[r2SCAN+rVV10] CdTe2 in P-421m: mass per unit volume = 6.13 g/cm^3, energy above the lowest-energy combination of other phases = 64 meV per atom, crystal binding energy relative to isolated atoms = 2.39 eV/atom
[r2SCAN+rVV10] AgTe₂(210) surface in Pa3̄: surface formation energy = 0.4 J/m2
[DFT-r2SCAN] Y4Ir7Ge6 in Im-3m: magnetization M = 0.0 μB/atom
[DFT-r2SCAN] AcTaO4 in P21/c: a-axis lattice thermal conductivity at 600 K (r2SCAN, phonon BTE) = 1.28 W/m-K, r2SCAN lattice thermal conductivity κ_L in the b direction at 600 K from the phonon Boltzmann equation = 1.76 W/m-K, phonon thermal conductivity along the c axis at 600 K from r2SCAN Boltzmann transport calculations = 1.92 W/m-K, mean free path above which phonons carry half of the heat at 600 K (Boltzmann transport, r²SCAN) = 3.8 nm, Tr(κ_L)/3 of the isotopically pure material at 600 K (BTE, r2SCAN functional) = 1.64 W/m-K, τ_4ph⁻¹/τ_tot⁻¹ for heat-carrying modes (r2SCAN-BTE, T = 600 K) = 14.0 %
[r2SCANh] TiW₂O₈ in C2/c: low-frequency dielectric constant = 18
[r2SCAN+rVV10] SrPb₄Te₅ in Immm: ΔH_f = -0.8 eV/atom
[r2SCAN+rVV10] Sr₂RuC₁₈H₁₈Br₆ in P1̄: bulk modulus = 42 GPa
[the Boltzmann equation for a metal (on r2SCAN's electron-phonon coupling, with PBEsol's spin-orbit correction)] Ni₂PdSn₄ in C2/m, spin-orbit: if heavy: resistivity due to phonon scattering at 300 K, calculated with the r2SCAN functional and any correction for spin-orbit interaction = 15.12 μΩ-cm, minimum eigenvalue of the electron-phonon resistivity tensor ρ_e-ph at 300 K = 10.60 μΩ-cm, maximum-to-minimum directional resistivity ratio = 2.50, electronic mean free path ℓ at T = 300 K from r²SCAN, with any spin–orbit coupling correction included = 11.1 nm, electron transport relaxation time τ_tr at 300 K (Drude model, r2SCAN, incl. any SOC correction) = 15.1 fs, r2SCAN resistivity of a square wire of width 8 nm at 300 K, including any spin-orbit correction = 22.6 μΩ-cm
[DFT-r2SCAN] Zr2WC3 in P-3m1: ΔH_f = -0.6 eV/atom
[r2SCAN, from the optical spectrum] KCa3N12 in P6/mmm, wavelength: 633, thickness: 10: ω_p,intra = 2.18 eV
[r2SCAN+U] CuZnVO4 in R-3: theoretical bandgap = 1.4 eV
[DFT-HSE06] LiCuMgGeTe₄ in I4̄: theoretical lowest direct bandgap = 1.65 eV
[DFT-r2SCAN] MgGa₂O₄(001) surface in P4₁22: surface formation energy = 1.4 J/m2
[DFT-r2SCAN] PdO₂ in R3̄m: magnetization M = 0.0 μB/atom
[r2SCAN+U] SrNi₂F₆ in P3̄1m: mass per unit volume = 4.24 g/cm^3, energy above the lowest-energy combination of other phases = 14 meV per atom
[r2SCAN+rVV10] LaCuPO in P4/nmm: reflectance difference between polarizations at 1064 nm = 60 points
[HSE06+D3] (SOF₃)(BF₄) in R3m: theoretical lowest direct bandgap = 7.37 eV, mass per unit volume = 2.41 g/cm^3, energy above the lowest-energy combination of other phases = 100 meV per atom
[DFT-r2SCAN] Na2Ba4Sn7Sb2O24 in P-1: ΔH_f = -2.1 eV/atom
[r2SCAN+rVV10] Ca2(O2)F2 in C2/m: mass per unit volume = 3.27 g/cm^3, energy above the lowest-energy combination of other phases = 27 meV per atom, crystal binding energy relative to isolated atoms = 5.21 eV/atom
[Boltzmann equation in the hybrid HSE06] thortveitite-type Y₂Si₂O₇, temperature: 300: average lattice thermal conductivity at 300 K from the Boltzmann transport equation (HSE06) = 9.30 W/m-K, smallest principal value of the HSE06 BTE lattice thermal conductivity tensor at 300 K = 7.18 W/m-K, max/min LTC anisotropy at 300 K (DFT-HSE06 + BTE) = 1.60, mean relative phonon linewidth at 300 K (BTE, HSE06) = 1.60 %, fractional contribution of the wave-like channel to κ_ph at T = 300 K (BTE, HSE06 force constants) = 3.06 % [experimental value: thermal conductivity 6.5 W/(m K) (polycrystal, 295 K, TDTR on single grains)]
[r2SCAN+rVV10, with independent particles] AgInTeSe in I2₁2₁2₁, gap: own, wavelength: 248, period: 100, width: 30, height: 150: film n at 248 nm = 2.55, thin-film extinction coefficient (k) at λ = 248 nm = 1.75
[r2SCAN with the gap of HSE06, with independent particles] BaPbLuTaO6 in R3, gap: HSE06, wavelength: 193, period: 100, width: 30, height: 150: film n at 193 nm = 2.90, thin-film extinction coefficient (k) at λ = 193 nm = 1.12
[r2SCAN, from the optical spectrum] CsCu₂Se₂ in I4/mmm: ω_p,intra = 2.48 eV
[DFT-r2SCAN] Ba₃HfTa₂S₉(202̄1) surface in P6₃/mmc (remark: may be polar): surface formation energy = 0.6 J/m2
[Boltzmann equation in r2SCAN] RbSc2F7 in Cmmm: r2SCAN BTE coherent share of κ_lat at 300 K = 23.35 %, κ_L,max/κ_L,min at 300 K (r2SCAN, BTE) = 1.94, minimum principal component of κ_ph(300 K) from the BTE at the r²SCAN level = 1.75 W/m-K, mean fractional phonon linewidth at T = 300 K from r²SCAN Boltzmann transport calculations = 7.13 %, average κ_L at 300 K (BTE, r2SCAN) = 2.74 W/m-K, average lattice thermal conductivity at 300 K for a grain size of 20 nm (r2SCAN) = 2.4 W/m-K
[HSE06 with spin-orbit coupling where it matters, over all directions] HgB₂Se₂ in R3̄m: electron effective mass = 0.08 m₀
[DFT-HSE06] KMgSb in P4/nmm: theoretical bandgap = 1.9 eV
[r2SCAN+U] NiMnAl2O6 in R3, (01-12) surface (remark: may be polar): surface formation energy = 1.7 J/m2
[r2SCAN with the gap of HSE06, with independent particles] AlTiNbO₆ in P4₂nm: thin-film extinction coefficient (k) at λ = 193 nm = 1.60, film n at 193 nm = 1.90
[r2SCAN+rVV10] Cs₂InGaTe₄ in C2/c: bulk modulus = 20 GPa
[r2SCAN+rVV10] Ba2HgTaO6 in R-3: mass per unit volume = 8.44 g/cm^3, crystal binding energy relative to isolated atoms = 5.59 eV/atom, density of states at the Fermi level = 0.33 per eV per atom
[r2SCAN, from the Fermi surface] YRhGe in Pnma: average Drude plasma frequency = 3.04 eV